Simulation summary

Task: estimate the SCAN result for the (110) face of cubic boron phosphide (9.6 Å film).
Answer: calculated smallest direct gap 1.755 eV
Measurements on BP (F-43m) find a smallest direct gap of 4.25 eV (film, photo- and electroreflectance).

Q: What does B3LYP give for the (010) face of yttrium scandium aluminum nitride Y$_{2}$Sc$_{3}$AlN$_{6}$ (space group C2/m, No. 12) (9.7 Å film)?
A: The calculated smallest direct gap is 1.959 eV.